TiSi$_4$C$_5$ [I$\bar{4}$, #82], $\mathrm{Si_{C}}^{0}$ defect (next to 4 Si), 40 atoms/cell / HSE / theoretical max. energy gap near E$_F$ 1.771 eV / theoretical E$_{gap}$ (HOMO-LUMO) 1.771 eV
Mg$_6$TeSe$_5$ [C2/m, #12] / HSE (remark: doubtful) / hole conductivity effective mass (directional harmonic mean) 0.602 m₀
Na2InRhO4 [P2/m], Ca substituting for Na (site 1 of 2), 1 in 8 / HSE / theoretical max. energy gap near E$_F$ 1.887 eV / theoretical E$_{gap}$ (HOMO-LUMO) 1.887 eV / net spin magnetic moment per cell 1 μB / highest spin magnetic moment among all atomic sites 0.753 μB
CoPt, (10$\bar{1}$0) slab, t ≈ 9 Å, outermost Pt atoms replaced with Al / GGA-PBEsol / nearest-neighbor distance averaged over all atoms 2.447 Å / height difference Δz between the highest and lowest atoms 7.364 Å / separation between a replacement atom and the closest atom in the rest of the thin film 2.545 Å
Mg$_4$Se$_3$S [Pm$\bar{3}$m, #221] / GGA-PBEsol / highest zone-center phonon frequency of the computed cell 243.0 cm⁻¹ / enthalpy of mixing ΔH$_{mix}$ from the Fm$\bar{3}$m end members MgSe and MgS 15.82 meV atom⁻¹
BaSrRu2Te2O12 [C2] / r²SCAN / cell volume per atom 14.8 Å^3/atom
Zr$_2$RhNi$_6$(0 0 1) slab [C2/m, #12], slab thickness = 12.0 Å / DFT-LDA / WF 4.76 eV
GeS2 [Fdd2], Mn substituting for Ge (site 1 of 2), 1 in 12 / GGA-PBEsol / net spin magnetic moment per cell 3 μB / highest spin magnetic moment among all atomic sites 2.420 μB
TaSn$_2$ [P3$_1$12, #151] / HSE / DOS near E$_F$ (about ±0.4 eV) 0.348 states/eV per atom
Ni$_6$AuAg$_3$In$_2$ [P3m1, #156], $\mathrm{v_{Ag}}^{0}$ defect (site 2 of 3), 36-site supercell, all Δμ = 0 relative to the elemental phases / HSE (remark: doubtful: it includes the strain energy of another functional's geometry) / E$_f$ 1.27 eV
rock-salt scandium arsenide(0 0 1) slab, slab thickness = 10.8 Å / SOGGA / theoretical electronic band gap 0.00 eV; vs expt.: bulk ScAs (Fm-3m): band gap = 0 eV (metallic, no gap)
Li$_2$TeS$_3$(0 0 1) slab [P2$_1$/c, #14], slab thickness = 7.7 Å / GGA-PBEsol / nearest-neighbor distance averaged over all atoms 2.407 Å / film thickness measured between the outermost atomic centers 5.919 Å / minimum interatomic distance 2.337 Å
BaSr$_2$Zn [P4/mmm, #123] / SOGGA / theoretical electronic band gap 0.00 eV
Zr$_2$TiPtSi$_4$ [Pm, #6], $\mathrm{v_{Pt}}^{0}$ defect, 32 atoms/cell / optB88-vdW / DOS near E$_F$ (about ±0.4 eV) 0.513 states/eV per atom
Zr$_2$Ag$_3$(1 0 0) slab [P4/nmm, #129], slab thickness = 7.0 Å / GGA-PBEsol / WF 3.74 eV
titanium orthosilicate(0 0 1) slab [P$\bar{4}$2$_1$m, #113], slab thickness = 17.1 Å / GGA-PBEsol / surface formation energy 2.21 J m-2
α-germanium, $\mathrm{Cd_{Ge}}$ defect, 1 out of 32 / GGA-PBEsol / DOS near E$_F$ (about ±0.4 eV) 0.175 states/eV per atom
3R-copper gallium oxide, $\mathrm{Hg_{Ga}}$ defect, with 14.3% mercury / r²SCAN / net spin magnetic moment per cell 1 μB / highest spin magnetic moment among all atomic sites 0.130 μB
α-arsenic, 2D sheet, 2-layer slab / r2SCAN+D4 / ionization potential (IP) 5.26 eV
Ba2LaRuO6 [R-3], Na substituting for Ba, 1 in 6 / HSE (remark: not the ground state) / theoretical max. energy gap near E$_F$ 0.595 eV / theoretical E$_{gap}$ (HOMO-LUMO) 0.405 eV / net spin magnetic moment per cell 8 μB / highest spin magnetic moment among all atomic sites 1.883 μB
inverse perovskite Sc$_3$InN, $\mathrm{Ge_{In}}$ defect, 1 out of 7 / HISS / DOS near E$_F$ (about ±0.4 eV) 0.406 states/eV per atom
ZrV2SnSe8 [P2/m] / HSE06+D3(BJ) / highest spin magnetic moment among all atomic sites 1.797 μB
TiVMo$_2$N$_4$ [P2/m, #10] / r²SCAN / cell parameter a 4.883 Å / unit cell dimension b 2.832 Å / unit-cell edge length c 5.520 Å / calculated density 7.542 g cm⁻³ / nearest-neighbor distance averaged over all atoms 2.118 Å / average distance d$_{avg}$ from Ti to the 6 nearest atoms 2.149 Å
LaRhGa [P4/nmm, #129] / HSE12s / theoretical electronic band gap 0.00 eV